Simulation summary

With r²SCAN+U, we obtain for Li9Mn7O16 (No. 2) (remark: the magnetic order is undecided) a highest magnetic moment on any atom of 3.30 Bohr magnetons, a saturation magnetic polarisation Js of 0.16 T and a ferromagnetic stabilization energy relative to the lowest competing magnetic order of -31 meV per magnetic atom.
Calculations on NiCr2O4 (I41md) with r2SCAN (remark: the magnetic order is undecided) yield a highest magnetic moment on any atom of 2.37 Bohr magnetons and a saturation magnetic polarisation Js of 0.00 T. Measurements on NiCr2O4 (Fddd) find an ordered moment of 1.83 μB (for Ni, 2 K, neutron powder diffraction). Measurements on NiCr2O4 (spinel, Fd-3m) find a saturation moment per atom of 0.0471 μB.
Calculations on CrSeI (Pmmn) with r²SCAN+rVV10 (remark: the magnetic order is undecided) yield a highest magnetic moment on any atom of 2.94 Bohr magnetons, a saturation magnetic polarisation Js of 0.43 T and a ferromagnetic stabilization energy relative to the lowest competing magnetic order of 0.0 meV per magnetic atom.
With r²SCAN+rVV10, we obtain for Mo3ReSb4O4F36 (No. 1) (remark: the magnetic order is undecided) a highest magnetic moment on any atom of 0.34 Bohr magnetons, a saturation magnetic polarisation Js of 0.02 T and a ferromagnetic stabilization energy relative to the lowest competing magnetic order of 0.0 meV per magnetic atom.
Calculations on Sr7CoTi6Ir2O24 (No. 8) with r2SCAN (remark: the magnetic order is undecided) yield a highest magnetic moment on any atom of 2.40 Bohr magnetons, a saturation magnetic polarisation Js of 0.02 T, a Fermi-level spin polarization magnitude of 97 % and a ferromagnetic stabilization energy relative to the lowest competing magnetic order of -11 meV per magnetic atom.
Calculations on Ba3O (No. 67) with r2SCAN (remark: the magnetic order is undecided) yield a highest magnetic moment on any atom of 0.13 Bohr magnetons, a saturation magnetic polarisation Js of 0.02 T and a Fermi-level spin polarization magnitude of 41 %.
With HSE06, we obtain for NbVO4 (Pbcn) a highest magnetic moment on any atom of 1.50 Bohr magnetons, a saturation magnetic polarisation Js of 0.18 T and a ferromagnetic stabilization energy relative to the lowest competing magnetic order of -8 meV per magnetic atom.
Calculations on YMn8Fe4 (No. 8) with r2SCAN yield a highest magnetic moment on any atom of 3.58 Bohr magnetons, a saturation magnetic polarisation Js of 0.09 T, a Fermi-level spin polarization magnitude of 11 % and a ferromagnetic stabilization energy relative to the lowest competing magnetic order of -165 meV per magnetic atom.